Calculations on rock salt MgS (+1.8% shear deformation between [001] and [110]) with PBE (remark: without LO-TO splitting) yield a highest optical phonon frequency at Γ of 224 1/cm. In the lab, unstrained MgS (Fm-3m) shows a highest zone-centre phonon of 240 cm⁻¹ (infrared spectroscopy). With LDA, we obtain for Ge2Si in Imm2 (at 2 GPa) (remark: doubtful) an electron band mass of 0.25 m_e.